DFT results

## LiSbSe$_2$ [Cm, #8]
DFT (PBE) results
remark: doubtful: it includes the strain energy of another functional's geometry
energy of formation: -0.6 eV per atom

## ZnGeCSe [I212121], at 20 GPa
DFT (PBEsol) results
lattice constant a: 4.623 Å
lattice constant b: 4.923 Å
lattice constant c: 10.09 Å
density: 6.621 g/cm³
mean distance to the nearest neighbour: 2.006 Å
shortest distance from Ge to its first shell of neighbours: 1.875 Å

## VTe2, sheet
WC results
density of states within about 0.2 eV of the Fermi level: 0.668 states/eV per atom
spin polarisation near the Fermi level: -21.01 %
largest spin moment on one atom: 0.606 μB

## MgHgSe$_2$ [R3m, #160]
PET-MAD-S 1.6 (machine-learned potential) results
lowest optical phonon at the zone centre (negative if imaginary): 36.90 cm⁻¹

## YSc$_2$N$_3$ [P2$_1$/m, #11]
SCAN results
calculated band gap: 0.4 eV

## Sc2InN3 [I4/mmm]
revPBE results
remark: doubtful: it includes the strain energy of another functional's geometry
energy of formation: -1.0 eV per atom

## BN [P$\bar{6}$m2, #187]
r2SCAN+rVV10 results
remark: doubtful
hole mass (harmonic mean over directions): 0.930 m_e

## LiGaS$_2$ [P$\bar{3}$m1, #164], (0001) plane strained biaxially by +1.5%
HSE06 hybrid DFT results
calculated smallest direct gap: 2.973 eV
experiment: unstrained LiGaS2 (orthorhombic Pna21): band gap = 4.15 eV (single crystal, optical absorption)

## HfFePdSi2 [I-4m2]
DFT (PBE) results
volume: 15 Å³ per atom

## Li2PbWO6 [P4/m]
r2SCAN meta-GGA results
mean electron mass: 0.21 electron masses

## HgAsSe$_2$ [R$\bar{3}$m, #166]
DFT (PBEsol) results
density of states within about 0.2 eV of the Fermi level: 0.483 states/eV per atom
mean Fermi velocity: 7.051 10⁵ m/s

## Ba$_2$BiTaO$_6$ [Pmm2, #25]
rev-vdW-DF2 results
volume: 18 Å³ per atom

## W2MoO9 [P-3m1], +2.4% biaxial strain in the (11-20) plane
HSE06@PBE results
calculated band gap: 2.0 eV

## Ba$_2$TaZrO$_6$ [P4/mmm, #123], pressure: 5 GPa
DFT (PBEsol) results
lattice constant a: 4.089 Å
lattice constant c: 8.205 Å
density: 7.782 g/cm³
mean distance to the nearest neighbour: 2.201 Å
shortest distance from O to its first shell of neighbours: 2.002 Å
longest distance from O to its first shell of neighbours: 2.100 Å

## SrSnO$_3$ [R$\bar{3}$, #148], in the CdSnO$_3$ lattice
DFT (PBEsol) results
hole mass (harmonic mean over directions): 2.125 m_e

## InBP$_2$ [R3m, #160], (0001) plane strained biaxially by -1%
PBE+D3 results
volume: 18 Å³ per atom

## PbZnI$_4$ [P3m1, #156], (0001) plane strained biaxially by +1.2%
PBE+D3(BJ) results
strain normal to the (0001) plane: -0.849 %

## Cd3Bi2 [Pn-3m]
DFT (PBEsol) results
density: 7.671 g/cm³
mean distance to the nearest neighbour: 2.983 Å
lattice constant a: 6.889 Å
mean distance from the Bi site to its 6 nearest neighbours: 2.983 Å

## RbCd$_2$AsSe [I$\bar{4}$m2, #119]
mBJ results
mean electron mass: 0.11 electron masses

## BaO [P4/nmm, #129]
GW (G0W0 from PBE) results
calculated band gap: 4.6 eV
experiment: BaO (Fm-3m): band gap = 3.95 eV

## tetragonal BaTiO3 [P4mm], at 7.5 GPa
MS2 results
remark: doubtful
hole mass (harmonic mean over directions): 1.143 m_e

## Ge$_5$Si [Imm2, #44], -3% [100] uniaxial strain, lateral dimensions fixed
DFT-LDA results
remark: without LO-TO splitting
top optical phonon: 410 cm⁻¹

## hexagonal La$_2$O$_3$ [P$\bar{3}$m1, #164], (0001) biaxial strain, ε$_∥$ = -3%, ε$_⊥$ = 0
DFT (PBEsol) results
mean distance to the nearest neighbour: 2.360 Å
shortest distance from La to its first shell of neighbours: 2.292 Å
longest distance from La to its first shell of neighbours: 2.633 Å

## LaYCu$_2$Sb$_4$ [P4mm, #99], (110) plane strained biaxially by +2.4%
DFT (PBEsol) results
lattice constant a: 4.317 Å
lattice constant c: 10.21 Å
density: 7.351 g/cm³
mean distance to the nearest neighbour: 2.866 Å
shortest distance from Cu to its first shell of neighbours: 2.653 Å
longest distance from Cu to its first shell of neighbours: 2.653 Å